Relaxed structures from a DFT study of Co on Hf's site in HfO2 (P42/nmc)

They can include metastable forms and reference structures, such as a clean host or a free molecule. Learned potentials proposed many of the starting structures, and made any amorphous part.

A periodic cell (CoHf19O40, charge -4, net moment 1 μB), relaxed in HSE06 with forces of up to 0.12 eV/Å left:
60
Lattice="3.5764 7.1528 -5.2019 3.5764 7.1528 5.2019 7.1528 -3.5764 -5.2019" pbc="T T T"
O 9.833 2.364 -8.158
O 8.182 4.511 -7.501
Hf 6.34 4.466 -6.471
Hf 9.88 4.526 -6.372
O 6.516 2.656 -5.601
O 9.56 2.7 -5.591
O 9.803 6.318 -5.468
O 13.437 9.742 -5.478
O 6.266 6.301 -5.397
O 8.143 8.099 -5.085
O 11.427 8.073 -4.863
O 8.084 0.792 -4.838
O 4.664 4.406 -4.85
O 7.991 4.563 -4.837
Hf 8.098 -1.065 -3.916
Hf 8.039 2.678 -3.888
Hf 11.573 6.236 -3.902
Hf 4.514 6.281 -3.904
Hf 7.99 6.421 -3.92
Hf 8.005 9.802 -3.921
Hf 11.624 9.834 -3.874
Hf 4.314 2.665 -3.81
O 6.196 2.511 -2.993
O 9.882 2.841 -2.984
O 9.829 10.174 -2.972
O 6.331 -0.686 -2.867
O 9.752 6.048 -2.861
O 6.267 6.01 -2.806
O 6.252 10.086 -2.815
O 2.57 2.699 -2.724
Co 6.261 8.048 -2.556
O 4.242 7.959 -2.487
O 8.282 8.14 -2.501
O 4.388 0.934 -2.352
O 11.481 8.009 -2.297
O 8.126 1.144 -2.191
O 7.955 4.212 -2.195
O 4.453 4.304 -2.198
O 8.059 11.807 -2.191
Hf 6.27 0.992 -1.372
Hf 9.81 4.361 -1.368
Hf 2.677 0.888 -1.252
Hf 2.596 4.47 -1.266
Hf 6.226 4.578 -1.209
Hf 9.783 7.976 -1.167
Hf 6.288 11.519 -1.22
O 6.185 2.769 -0.291
O 9.846 6.185 -0.263
O 2.662 2.632 -0.199
O 6.296 6.152 0
O 6.198 9.952 -0.005
O 0.779 0.826 0.128
O 8.193 4.444 0.329
O 4.247 8.011 0.348
O 8.25 8.081 0.338
O 4.259 4.537 0.352
Hf 8.086 6.282 1.298
Hf 4.617 6.274 1.399
O 6.363 6.242 2.482
O 4.538 8.004 2.858

A periodic cell (CoHf19O40, charge +1, net moment 4 μB), relaxed in HSE06 with forces of up to 0.22 eV/Å left:
60
Lattice="3.5764 7.1528 -5.2019 3.5764 7.1528 5.2019 7.1528 -3.5764 -5.2019" pbc="T T T"
O 9.876 2.786 -8.032
O 8.064 4.501 -7.511
Hf 10.037 4.472 -6.527
Hf 6.329 4.407 -6.45
O 6.239 6.263 -5.575
O 6.15 2.639 -5.429
O 9.947 2.721 -5.429
O 9.833 6.193 -5.356
O 13.329 9.88 -5.438
O 4.32 4.44 -4.987
O 8.122 0.946 -4.921
O 7.977 4.415 -4.922
O 8.066 8.03 -4.889
O 11.707 7.969 -4.902
Hf 4.446 6.233 -3.966
Hf 8.074 9.858 -3.966
Hf 8.151 -0.848 -3.912
Hf 4.476 2.691 -3.894
Hf 7.946 6.208 -3.912
Hf 11.627 9.833 -3.926
Hf 8.049 2.68 -3.823
Hf 11.479 6.268 -3.776
O 6.18 5.826 -3.062
O 6.342 10.265 -3.061
O 9.858 2.593 -2.854
O 6.241 2.77 -2.853
O 6.406 -1.017 -2.766
O 9.692 6.379 -2.767
O 9.799 9.729 -2.831
O 4.324 4.31 -2.351
O 8.199 11.782 -2.352
O 4.599 0.851 -2.305
O 7.995 0.958 -2.303
O 8.106 4.406 -2.305
O 7.728 8.009 -2.26
O 11.609 8.014 -2.309
O 4.795 8.082 -2.26
Hf 2.684 0.892 -1.444
Hf 6.2 4.403 -1.425
Hf 6.324 11.689 -1.424
Hf 9.638 8.041 -1.325
Hf 6.312 0.828 -1.183
Hf 2.615 4.529 -1.249
Hf 9.789 4.533 -1.182
Co 6.261 8.045 -0.982
O 6.139 6.394 -0.56
O 6.377 9.696 -0.56
O 2.709 2.673 -0.372
O 6.345 2.634 -0.235
O 9.841 6.321 -0.154
O 4.622 4.497 0.215
O 0.88 0.907 0.314
O 7.963 4.545 0.299
O 7.962 7.983 0.27
O 4.554 8.108 0.271
Hf 4.472 6.247 1.306
Hf 8.198 6.246 1.425
O 6.307 6.479 2.151
O 6.217 9.614 2.152
O 4.347 8.088 2.898

A periodic cell (CoHf19O40, charge +1, net moment 2 μB), relaxed in HSE06 with forces of up to 0.12 eV/Å left:
60
Lattice="3.5764 7.1528 -5.2019 3.5764 7.1528 5.2019 7.1528 -3.5764 -5.2019" pbc="T T T"
O 9.886 2.804 -8.034
O 9.984 6.105 -7.977
O 8.051 4.491 -7.524
Hf 6.324 4.403 -6.458
Hf 10.025 4.471 -6.513
O 6.246 6.258 -5.581
O 6.148 2.643 -5.427
O 9.949 2.717 -5.428
O 9.843 6.198 -5.361
O 13.333 9.87 -5.439
O 4.334 4.448 -4.994
O 8.089 0.946 -4.94
O 8.008 4.413 -4.941
O 8.06 8.032 -4.861
O 11.704 7.981 -4.906
Hf 4.453 6.221 -3.967
Hf 8.069 9.87 -3.969
Hf 8.147 -0.836 -3.922
Hf 4.471 2.699 -3.902
Hf 7.953 6.194 -3.923
Hf 11.625 9.834 -3.92
Hf 8.05 2.68 -3.823
Hf 11.487 6.283 -3.781
O 6.189 5.812 -3.076
O 6.334 10.279 -3.076
O 9.858 2.59 -2.858
O 6.241 2.772 -2.858
O 9.691 6.411 -2.775
O 9.788 9.711 -2.83
O 4.322 4.322 -2.364
O 8.201 11.77 -2.365
O 4.598 0.845 -2.305
O 7.986 0.951 -2.314
O 8.114 4.413 -2.316
O 11.624 8.023 -2.321
O 7.699 8.005 -2.197
O 4.823 8.086 -2.199
Hf 2.686 0.892 -1.437
Hf 6.199 4.431 -1.421
Hf 6.324 11.66 -1.422
Hf 2.623 4.533 -1.255
Hf 9.652 8.043 -1.311
Hf 6.308 0.844 -1.182
Hf 9.791 4.517 -1.183
Co 6.26 8.046 -0.94
O 6.138 6.365 -0.562
O 6.38 9.726 -0.562
O 2.701 2.678 -0.378
O 6.342 2.645 -0.238
O 9.83 6.315 -0.157
O 4.61 4.489 0.207
O 0.885 0.905 0.34
O 7.968 4.535 0.295
O 7.931 7.983 0.266
O 4.587 8.108 0.267
Hf 4.475 6.239 1.297
Hf 8.187 6.232 1.421
O 6.302 6.473 2.162
O 6.22 9.621 2.163
O 4.349 8.094 2.899

A periodic cell (CoHf19O40, charge +3, net moment 4 μB), relaxed in HSE06 with forces of up to 0.25 eV/Å left:
60
Lattice="3.5764 7.1528 -5.2019 3.5764 7.1528 5.2019 7.1528 -3.5764 -5.2019" pbc="T T T"
O 9.91 2.741 -7.999
O 7.964 4.345 -7.589
Hf 6.166 4.44 -6.592
Hf 9.777 4.43 -6.527
O 6.272 6.196 -5.569
O 9.85 2.623 -5.362
O 6.361 2.767 -5.45
O 9.932 6.224 -5.396
O 13.421 9.895 -5.34
O 4.395 4.408 -5.012
O 8.169 4.46 -5.035
O 7.976 0.862 -4.902
O 8.083 8.022 -4.925
O 11.679 8.092 -4.915
Hf 8.054 2.727 -3.972
Hf 8.075 6.18 -4.011
Hf 7.914 -0.963 -3.851
Hf 4.517 2.621 -3.858
Hf 4.542 6.196 -3.916
Hf 11.582 6.349 -3.807
Hf 11.652 9.879 -3.843
O 6.321 6.035 -2.993
O 6.692 9.288 -2.9
O 6.162 -1.021 -2.809
O 2.694 2.595 -2.824
O 6.349 2.592 -2.842
O 9.686 6.586 -2.765
O 9.767 9.609 -2.84
O 9.746 2.548 -2.706
O 7.943 11.497 -2.478
O 4.508 4.392 -2.418
O 8.152 4.46 -2.447
O 8.156 0.489 -2.291
O 4.481 0.849 -2.326
O 11.743 8.042 -2.322
O 4.517 8.127 -2.203
O 7.12 8.342 -2.151
Hf 6.341 4.545 -1.42
Hf 6.304 0.81 -1.307
Hf 2.668 0.943 -1.263
Hf 2.788 4.49 -1.329
Hf 9.779 4.449 -1.249
Hf 10.003 8.044 -1.147
Hf 6.226 11.672 -1.143
Co 5.809 8.043 -0.841
O 6.437 6.48 -0.43
O 6.307 2.668 -0.323
O 2.833 2.784 -0.176
O 9.968 6.16 -0.165
O 6.133 9.742 -0.217
O 4.722 4.648 0.122
O 7.958 4.515 0.204
O 1.105 0.865 0.347
O 8.347 8.057 0.274
O 4.471 7.999 0.366
Hf 4.714 2.81 0.988
Hf 7.999 6.314 1.277
Hf 4.322 6.205 1.429
O 6.19 6.243 2.254
O 4.363 8.086 2.901

A periodic cell (CoHf19O40, net moment 1 μB), relaxed in HSE06 with forces of up to 0.11 eV/Å left:
60
Lattice="3.5764 7.1528 -5.2019 3.5764 7.1528 5.2019 7.1528 -3.5764 -5.2019" pbc="T T T"
O 9.878 2.821 -8.05
O 8.048 4.501 -7.498
Hf 10.073 4.484 -6.557
Hf 6.321 4.416 -6.429
O 6.272 6.286 -5.56
O 6.131 2.611 -5.458
O 9.966 2.749 -5.458
O 9.85 6.184 -5.395
O 13.355 9.831 -5.448
O 4.428 4.494 -5.001
O 8.145 0.953 -4.896
O 7.952 4.407 -4.897
O 8.097 8.034 -4.878
O 11.63 8.01 -4.879
Hf 4.431 2.705 -3.968
Hf 8.146 -0.849 -3.918
Hf 4.461 6.244 -3.944
Hf 7.952 6.208 -3.918
Hf 8.06 9.848 -3.943
Hf 11.625 9.834 -3.901
Hf 8.049 2.68 -3.79
Hf 11.517 6.283 -3.806
O 6.198 5.851 -3.052
O 6.323 10.24 -3.052
O 2.652 2.489 -2.999
O 9.882 2.607 -2.878
O 6.216 2.756 -2.878
O 6.392 -1.037 -2.816
O 9.706 6.4 -2.816
O 9.796 9.694 -2.848
O 4.309 4.358 -2.387
O 8.214 11.734 -2.388
O 4.588 0.83 -2.317
O 8.001 0.954 -2.281
O 8.1 4.41 -2.283
O 11.627 8.014 -2.296
O 7.691 8.005 -2.213
O 4.832 8.086 -2.215
Hf 2.684 0.892 -1.454
Hf 6.168 4.462 -1.42
Hf 9.603 8.03 -1.355
Hf 6.356 11.629 -1.42
Hf 6.297 0.872 -1.182
Hf 2.625 4.52 -1.226
Hf 9.802 4.488 -1.183
Co 6.261 8.046 -0.942
O 6.102 6.287 -0.466
O 6.417 9.804 -0.465
O 2.675 2.65 -0.357
O 6.318 2.682 -0.246
O 9.824 6.33 -0.193
O 4.516 4.443 0.2
O 7.869 7.97 0.243
O 4.65 8.121 0.242
O 0.849 0.903 0.323
O 8.042 4.504 0.321
Hf 4.515 6.232 1.234
Hf 8.159 6.23 1.395
O 6.294 6.452 2.201
O 4.358 8.11 2.886

A periodic cell (CoHf19O40, net moment 3 μB), relaxed in HSE06 with forces of up to 0.13 eV/Å left:
60
Lattice="3.5764 7.1528 -5.2019 3.5764 7.1528 5.2019 7.1528 -3.5764 -5.2019" pbc="T T T"
O 9.852 2.767 -8.041
O 8.063 4.502 -7.51
Hf 10.025 4.471 -6.536
Hf 6.337 4.425 -6.446
O 6.254 6.272 -5.568
O 6.193 2.655 -5.441
O 9.917 2.709 -5.444
O 9.84 6.213 -5.388
O 13.345 9.864 -5.443
O 4.353 4.459 -4.966
O 8.114 0.926 -4.902
O 7.993 4.434 -4.907
O 8.073 8.036 -4.898
O 11.689 7.986 -4.895
Hf 8.131 -0.879 -3.907
Hf 4.474 2.695 -3.909
Hf 7.961 6.232 -3.905
Hf 4.449 6.258 -3.932
Hf 8.066 9.836 -3.934
Hf 11.622 9.834 -3.923
Hf 8.047 2.68 -3.833
Hf 11.497 6.258 -3.81
O 6.197 5.847 -3.059
O 6.319 10.242 -3.057
O 2.645 2.486 -3.031
O 9.863 2.592 -2.865
O 6.235 2.77 -2.862
O 6.374 -0.988 -2.792
O 9.717 6.358 -2.791
O 9.814 9.741 -2.837
O 4.575 0.864 -2.301
O 7.996 0.965 -2.289
O 4.327 4.34 -2.338
O 8.102 4.4 -2.294
O 7.787 8.035 -2.272
O 11.607 8.008 -2.305
O 4.715 8.051 -2.293
O 8.195 11.753 -2.341
Hf 2.68 0.893 -1.433
Hf 6.194 4.438 -1.408
Hf 6.327 11.655 -1.408
Hf 9.644 8.042 -1.325
Hf 6.295 0.854 -1.199
Hf 2.605 4.512 -1.246
Hf 9.802 4.506 -1.202
Co 6.253 8.047 -0.973
O 6.172 6.365 -0.528
O 6.36 9.726 -0.53
O 2.702 2.664 -0.365
O 6.333 2.651 -0.24
O 9.844 6.296 -0.187
O 4.596 4.478 0.236
O 0.88 0.899 0.289
O 7.988 4.529 0.305
O 8.04 8.008 0.293
O 4.508 8.088 0.278
Hf 4.473 6.243 1.288
Hf 8.175 6.262 1.388
O 6.3 6.456 2.17
O 4.365 8.078 2.889

A periodic cell (CoHf19O40, charge +2, net moment 3 μB), relaxed in HSE06 with forces of up to 0.16 eV/Å left:
60
Lattice="3.5764 7.1528 -5.2019 3.5764 7.1528 5.2019 7.1528 -3.5764 -5.2019" pbc="T T T"
O 9.836 2.606 -8.019
O 7.975 4.303 -7.527
Hf 9.837 4.444 -6.616
Hf 6.246 4.46 -6.431
O 6.165 6.287 -5.47
O 6.268 2.687 -5.373
O 10.08 2.779 -5.421
O 10.092 6.128 -5.432
O 13.395 10.012 -5.392
O 8.073 4.482 -4.97
O 4.227 4.407 -4.898
O 8.171 7.907 -4.902
O 11.885 7.996 -4.888
O 8.279 0.929 -4.849
Hf 8.128 9.787 -4.123
Hf 4.423 6.384 -3.962
Hf 8.052 2.725 -3.892
Hf 7.958 -0.843 -3.84
Hf 7.862 6.172 -3.799
Hf 11.495 6.328 -3.775
Hf 11.583 9.844 -3.848
Hf 4.559 2.754 -3.707
O 2.628 2.574 -2.967
O 6.078 5.771 -2.992
O 6.344 9.911 -2.93
O 6.178 -0.97 -2.817
O 9.805 2.628 -2.824
O 6.362 2.702 -2.768
O 9.704 6.385 -2.778
O 9.678 9.698 -2.794
O 4.526 7.997 -2.425
O 8.029 0.781 -2.293
O 4.531 0.943 -2.309
O 8.099 4.484 -2.325
O 11.539 8.025 -2.27
O 8.097 11.843 -2.281
O 7.67 7.765 -2.219
O 4.393 4.164 -2.139
O 6.361 9.751 -1.527
Hf 2.629 0.932 -1.397
Hf 6.249 4.425 -1.308
Hf 2.6 4.528 -1.256
Hf 9.555 8.113 -1.346
Hf 6.267 11.89 -1.296
Hf 6.277 0.767 -1.237
Hf 9.795 4.639 -1.227
Co 6.232 7.956 -1.034
O 6.386 6.3 -0.376
O 2.85 2.677 -0.275
O 6.356 2.568 -0.188
O 9.815 6.416 -0.158
O 0.902 1.025 0.185
O 5.006 8.179 0.245
O 4.731 4.502 0.345
O 7.996 4.524 0.31
O 7.935 8.21 0.254
Hf 7.998 6.383 1.246
Hf 4.476 6.255 1.363
O 6.298 6.407 2.324
O 4.347 8.082 2.797

A periodic cell (CoHf19O40, charge +4, net moment 3 μB), relaxed in HSE06 with forces of up to 0.21 eV/Å left:
60
Lattice="3.5764 7.1528 -5.2019 3.5764 7.1528 5.2019 7.1528 -3.5764 -5.2019" pbc="T T T"
O 10.039 2.998 -7.95
O 9.953 5.962 -7.891
O 7.974 4.422 -7.504
Hf 6.113 4.428 -6.567
Hf 9.695 4.395 -6.317
O 6.114 6.192 -5.501
O 6.094 2.651 -5.413
O 13.33 9.911 -5.36
O 9.793 2.579 -5.309
O 9.827 6.225 -5.298
O 7.947 0.917 -4.998
O 8.073 4.448 -4.922
O 7.96 7.994 -4.907
O 11.736 7.982 -4.931
Hf 4.401 6.183 -4.085
Hf 7.929 -0.828 -3.99
Hf 11.684 6.105 -3.961
Hf 8.138 9.835 -3.976
Hf 8.004 2.649 -3.883
Hf 4.442 2.671 -3.902
Hf 8.185 6.253 -3.819
Hf 11.697 9.853 -3.83
O 6.194 6.308 -2.954
O 2.67 2.56 -2.822
O 6.241 2.717 -2.799
O 9.842 9.8 -2.841
O 6.227 9.946 -2.848
O 9.716 2.653 -2.713
O 9.955 6.354 -2.75
O 4.443 4.421 -2.498
O 7.951 0.847 -2.387
O 5.556 8.774 -2.425
O 7.934 11.574 -2.449
O 4.54 0.743 -2.32
O 8.056 4.599 -2.342
O 8.054 8.088 -2.267
O 11.784 8.267 -2.346
O 6.106 6.423 -1.544
Hf 9.975 8.096 -1.364
Hf 2.69 0.888 -1.274
Hf 6.257 4.258 -1.331
Hf 2.794 4.471 -1.293
Hf 9.815 4.553 -1.253
Hf 6.148 11.686 -1.274
Hf 6.269 0.782 -1.223
Co 6.614 8.194 -1.058
O 6.301 9.754 -0.259
O 6.252 2.545 -0.193
O 2.746 2.733 -0.23
O 9.761 6.317 -0.118
O 7.876 11.577 0.144
O 4.682 4.551 0.154
O 4.439 7.929 0.169
O 0.876 0.937 0.267
O 7.826 4.531 0.251
O 7.678 7.863 0.343
Hf 4.314 6.236 1.409
Hf 8.122 6.138 1.501
O 6.204 6.179 2.218
O 4.419 7.971 2.852

A periodic cell (CoHf19O40, charge +7, net moment 4 μB), relaxed in HSE06 with forces of up to 0.18 eV/Å left:
60
Lattice="3.5764 7.1528 -5.2019 3.5764 7.1528 5.2019 7.1528 -3.5764 -5.2019" pbc="T T T"
O 10.01 2.903 -7.919
O 10.085 5.824 -7.889
O 7.872 4.449 -7.607
Hf 6.122 4.226 -6.385
Hf 9.655 4.38 -6.382
O 6.207 6.167 -5.58
O 9.829 2.614 -5.259
O 9.741 6.192 -5.314
O 13.344 9.907 -5.339
O 6.018 2.461 -5.232
O 8.054 0.922 -5.139
O 7.954 4.324 -5.05
O 11.716 7.96 -5.054
O 7.942 8.064 -4.795
Hf 4.367 6.183 -4.135
Hf 8.186 9.992 -4.059
Hf 8.035 -0.826 -4.039
Hf 8.097 6.158 -4.003
Hf 7.976 2.575 -3.862
Hf 11.66 6.187 -3.857
Hf 11.646 9.791 -3.9
Hf 4.745 -1.136 -3.71
Hf 4.444 2.672 -3.748
O 6.16 6.483 -3.029
O 2.68 2.564 -2.686
O 6.276 2.649 -2.658
O 9.672 2.66 -2.664
O 9.833 6.405 -2.747
O 9.754 9.678 -2.697
O 6.571 10.051 -2.671
O 4.502 4.41 -2.559
O 7.998 0.771 -2.5
O 8.012 4.618 -2.47
O 11.813 8.136 -2.51
O 5.662 8.991 -2.515
O 4.602 0.697 -2.291
O 6.058 6.476 -1.641
O 7.927 8.034 -1.644
Hf 10.067 8.025 -1.367
Hf 6.31 4.27 -1.33
Hf 2.804 4.52 -1.334
Hf 9.766 4.537 -1.316
Hf 6.199 11.683 -1.284
Hf 6.347 0.791 -1.229
Hf 2.73 0.96 -1.174
Co 6.152 8.15 -0.906
O 6.329 2.571 -0.112
O 2.782 2.799 -0.128
O 9.778 6.341 -0.055
O 6.318 9.728 -0.115
O 4.451 8.019 0.037
O 4.715 4.622 0.065
O 7.909 11.536 0.104
O 0.931 0.928 0.195
O 7.919 4.515 0.152
O 7.047 7.495 0.698
Hf 4.228 6.298 1.363
O 6.325 6.692 1.643
O 4.598 4.687 2.687
O 4.376 8.001 2.769

A periodic cell (CoHf19O40, charge +7, net moment 2 μB), relaxed in HSE06 with forces of up to 0.19 eV/Å left:
60
Lattice="3.5764 7.1528 -5.2019 3.5764 7.1528 5.2019 7.1528 -3.5764 -5.2019" pbc="T T T"
O 10.011 2.909 -7.923
O 10.075 5.835 -7.894
O 7.869 4.455 -7.615
Hf 6.125 4.232 -6.385
Hf 9.659 4.386 -6.396
O 6.216 6.177 -5.595
O 9.837 2.633 -5.257
O 9.755 6.182 -5.309
O 13.344 9.9 -5.338
O 6.02 2.467 -5.231
O 8.052 0.922 -5.127
O 7.956 4.328 -5.053
O 11.715 7.96 -5.047
O 7.948 8.063 -4.803
Hf 4.374 6.197 -4.128
Hf 8.179 9.989 -4.052
Hf 8.049 -0.824 -4.013
Hf 8.094 6.158 -3.997
Hf 7.974 2.579 -3.855
Hf 11.682 6.186 -3.876
Hf 11.647 9.796 -3.903
Hf 4.433 2.694 -3.759
Hf 4.744 -1.131 -3.723
O 6.166 6.477 -3.011
O 2.677 2.571 -2.672
O 6.273 2.652 -2.657
O 9.675 2.656 -2.667
O 9.834 6.408 -2.748
O 9.742 9.671 -2.693
O 6.553 10.012 -2.657
O 4.494 4.416 -2.554
O 7.998 0.773 -2.487
O 8.017 4.613 -2.47
O 11.806 8.149 -2.498
O 5.635 8.964 -2.443
O 4.596 0.689 -2.316
O 6.053 6.468 -1.624
O 7.849 8.039 -1.635
Hf 10.056 8.03 -1.358
Hf 6.307 4.275 -1.331
Hf 2.8 4.525 -1.328
Hf 9.766 4.529 -1.32
Hf 6.206 11.654 -1.263
Hf 6.34 0.791 -1.233
Hf 2.73 0.966 -1.172
Co 6.189 8.131 -0.882
O 6.324 2.57 -0.11
O 2.784 2.801 -0.119
O 9.775 6.345 -0.055
O 6.343 9.731 -0.102
O 4.524 8.011 -0.034
O 7.916 4.515 0.147
O 4.705 4.614 0.065
O 7.932 11.555 0.11
O 0.934 0.937 0.196
O 7.027 7.511 0.647
Hf 4.23 6.281 1.362
O 6.319 6.692 1.584
O 4.592 4.676 2.683
O 4.376 7.995 2.746

A periodic cell (CoHf19O40, charge +7), relaxed in DD-RSH-CAM with forces of up to 0.26 eV/Å left:
60
Lattice="3.5764 7.1528 -5.2019 3.5764 7.1528 5.2019 7.1528 -3.5764 -5.2019" pbc="T T T"
O 10.023 2.891 -7.894
O 10.055 5.825 -7.909
O 7.861 4.424 -7.664
Hf 6.117 4.202 -6.409
Hf 9.66 4.365 -6.403
O 6.269 6.158 -5.567
O 9.71 6.183 -5.371
O 5.882 2.4 -5.307
O 13.355 9.904 -5.29
O 9.828 2.608 -5.227
O 8.009 0.923 -5.141
O 7.937 4.262 -5.109
O 4.387 4.443 -5.119
O 11.643 7.992 -5.051
O 7.95 8.077 -4.807
Hf 8.108 6.123 -4.103
Hf 4.374 6.207 -4.116
Hf 8.035 -0.823 -4
Hf 11.609 9.805 -3.899
Hf 8.016 2.566 -3.829
Hf 4.4 2.728 -3.79
Hf 11.701 6.194 -3.822
Hf 4.725 -1.125 -3.738
O 6.261 6.513 -3.035
O 9.82 6.385 -2.769
O 6.256 2.637 -2.686
O 9.73 9.616 -2.709
O 2.703 2.59 -2.588
O 9.696 2.643 -2.633
O 4.519 4.459 -2.575
O 6.58 10.045 -2.58
O 7.994 0.792 -2.494
O 8.023 4.546 -2.542
O 11.799 8.135 -2.493
O 5.563 9.085 -2.363
O 4.578 0.645 -2.295
O 6.654 6.684 -1.719
O 7.651 7.698 -1.71
Hf 6.32 4.22 -1.355
Hf 10.045 7.976 -1.37
Hf 6.321 0.794 -1.25
Hf 2.807 4.522 -1.321
Hf 9.752 4.512 -1.345
Hf 6.158 11.634 -1.198
Hf 2.768 0.975 -1.111
Co 6.111 8.251 -0.791
O 6.288 2.591 -0.132
O 2.786 2.838 -0.055
O 9.788 6.302 -0.063
O 4.729 4.655 0.005
O 4.44 8.043 0.027
O 6.279 9.844 0.039
O 7.913 4.509 0.098
O 0.991 0.929 0.235
O 6.999 7.537 0.675
Hf 4.587 2.883 1.161
Hf 4.237 6.308 1.369
O 6.313 6.674 1.573
O 4.648 4.659 2.62
O 4.384 8.012 2.768

A periodic cell (CoHf19O40, charge +7, net moment 4 μB), relaxed in DD-RSH-CAM with forces of up to 0.15 eV/Å left:
60
Lattice="3.5764 7.1528 -5.2019 3.5764 7.1528 5.2019 7.1528 -3.5764 -5.2019" pbc="T T T"
O 10.017 2.881 -7.879
O 10.068 5.807 -7.911
O 7.86 4.409 -7.657
Hf 6.112 4.204 -6.403
Hf 9.645 4.359 -6.393
O 6.287 6.166 -5.58
O 9.702 6.18 -5.375
O 5.842 2.391 -5.317
O 13.348 9.902 -5.286
O 9.825 2.601 -5.216
O 7.987 0.943 -5.149
O 7.931 4.259 -5.101
O 4.407 4.464 -5.109
O 11.624 8.006 -5.046
O 7.963 8.085 -4.812
Hf 8.103 6.128 -4.101
Hf 4.367 6.214 -4.104
Hf 8.017 -0.81 -4.033
Hf 11.599 9.805 -3.895
Hf 8.029 2.571 -3.812
Hf 4.41 2.737 -3.77
Hf 11.692 6.226 -3.78
Hf 4.731 -1.134 -3.724
O 6.251 6.453 -3.054
O 9.83 6.375 -2.77
O 6.262 2.647 -2.69
O 9.721 9.611 -2.716
O 2.703 2.592 -2.582
O 9.712 2.64 -2.622
O 4.511 4.457 -2.562
O 6.609 10.083 -2.593
O 7.994 0.793 -2.487
O 8.042 4.53 -2.541
O 11.789 8.113 -2.497
O 5.612 9.08 -2.496
O 4.584 0.659 -2.284
O 7.65 7.617 -1.754
O 6.657 6.599 -1.745
Hf 6.329 4.237 -1.36
Hf 10.02 7.981 -1.371
Hf 2.804 4.528 -1.315
Hf 9.759 4.515 -1.342
Hf 6.314 0.799 -1.234
Hf 6.157 11.667 -1.194
Hf 2.768 0.972 -1.118
Co 6.072 8.32 -0.811
O 6.295 2.607 -0.133
O 2.779 2.842 -0.054
O 9.777 6.303 -0.072
O 4.737 4.662 0.009
O 4.412 8.02 0.043
O 7.918 4.506 0.104
O 6.278 9.909 0.065
O 0.974 0.924 0.222
O 7.04 7.496 0.693
Hf 4.586 2.894 1.151
Hf 4.249 6.304 1.377
O 6.328 6.665 1.604
O 4.664 4.669 2.63
O 4.393 8.013 2.773

A periodic cell (CoHf19O40, charge +5, net moment 4 μB), relaxed in DD-RSH-CAM with forces of up to 0.22 eV/Å left:
60
Lattice="3.5764 7.1528 -5.2019 3.5764 7.1528 5.2019 7.1528 -3.5764 -5.2019" pbc="T T T"
O 10.065 2.958 -7.921
O 9.929 5.962 -7.912
O 7.96 4.341 -7.512
Hf 9.655 4.41 -6.35
O 6.167 6.216 -5.505
O 6.106 2.667 -5.435
O 9.815 2.632 -5.286
O 9.865 6.209 -5.305
O 13.348 9.943 -5.324
O 7.965 0.961 -5.042
O 8.071 4.453 -4.958
O 11.642 8.07 -4.973
O 7.945 8.056 -4.709
Hf 4.444 6.218 -4.105
Hf 7.867 -0.783 -4.024
Hf 4.435 2.741 -3.991
Hf 8.004 2.683 -3.909
Hf 8.177 6.244 -3.859
Hf 11.733 6.214 -3.927
Hf 11.673 9.894 -3.844
O 6.2 6.381 -2.975
O 6.212 9.547 -2.983
O 2.73 2.551 -2.797
O 6.248 2.596 -2.796
O 9.953 6.352 -2.754
O 9.768 9.71 -2.839
O 9.694 2.711 -2.683
O 4.495 4.428 -2.605
O 7.815 11.492 -2.54
O 8.056 0.726 -2.422
O 8.037 4.599 -2.394
O 11.829 8.203 -2.423
O 5.417 8.746 -2.39
O 4.505 0.547 -2.107
O 8.001 7.877 -2.005
O 6.037 6.348 -1.581
Hf 6.272 4.253 -1.4
Hf 2.864 4.561 -1.361
Hf 10.064 8.109 -1.364
Hf 9.634 11.611 -1.41
Hf 9.797 4.575 -1.297
Hf 6.327 0.774 -1.248
Hf 2.695 0.963 -1.202
Hf 6.148 11.745 -1.197
Co 6.392 8.05 -0.738
O 6.211 2.583 -0.225
O 2.829 2.838 -0.246
O 6.258 9.894 -0.199
O 9.781 6.333 -0.138
O 4.707 4.656 0.05
O 7.949 11.649 0.046
O 7.847 4.534 0.228
O 4.608 7.945 0.184
O 0.943 0.977 0.28
O 7.694 7.892 0.538
Hf 4.598 2.845 1.077
Hf 4.289 6.272 1.431
Hf 8.087 6.149 1.539
O 6.155 6.009 2.198
O 4.446 7.969 2.865

A periodic cell (CoHf19O40, charge +3, net moment 2 μB), relaxed in DD-RSH-CAM with forces of up to 0.23 eV/Å left:
60
Lattice="3.5764 7.1528 -5.2019 3.5764 7.1528 5.2019 7.1528 -3.5764 -5.2019" pbc="T T T"
O 9.999 2.832 -8.023
O 7.948 4.371 -7.601
Hf 6.116 4.412 -6.614
Hf 9.68 4.432 -6.52
O 6.282 2.715 -5.487
O 6.249 6.178 -5.521
O 9.86 2.66 -5.421
O 9.907 6.188 -5.431
O 13.441 9.85 -5.381
O 4.441 4.38 -5.074
O 7.979 0.89 -4.99
O 8.106 4.429 -5.042
O 11.617 8.106 -4.96
O 8.08 7.999 -4.944
O 4.659 8.001 -4.707
Hf 8.078 2.69 -3.965
Hf 4.584 6.092 -3.987
Hf 8.047 6.165 -4.021
Hf 7.877 -0.903 -3.936
Hf 4.519 2.593 -3.86
Hf 11.695 9.859 -3.862
Hf 11.597 6.345 -3.811
O 6.36 2.449 -2.912
O 6.307 6.122 -2.936
O 9.798 9.671 -2.894
O 6.142 -0.957 -2.844
O 9.802 2.639 -2.775
O 2.707 2.677 -2.778
O 9.688 6.596 -2.822
O 6.863 9.133 -2.831
O 4.542 4.394 -2.466
O 8.1 4.46 -2.452
O 7.909 11.46 -2.515
O 8.195 0.522 -2.368
O 11.746 8.121 -2.358
O 4.423 0.855 -2.315
O 4.542 8.362 -2.078
O 7.375 8.304 -2.012
Hf 6.294 0.81 -1.35
Hf 6.324 4.618 -1.369
Hf 2.806 4.444 -1.341
Hf 9.753 4.425 -1.27
Hf 2.648 0.932 -1.216
Hf 9.985 8.049 -1.218
Hf 6.235 11.652 -1.19
Co 6.069 8.089 -0.636
O 6.259 2.696 -0.387
O 9.954 6.19 -0.22
O 6.295 6.321 -0.248
O 6.163 9.839 -0.175
O 2.751 2.754 -0.123
O 4.567 4.563 0.067
O 8.021 4.483 0.204
O 8.179 8.008 0.282
O 4.593 8.035 0.489
Hf 4.708 2.767 0.969
Hf 4.382 6.183 1.311
Hf 7.925 6.264 1.32
O 6.142 6.204 2.35
O 4.384 8.227 3.03
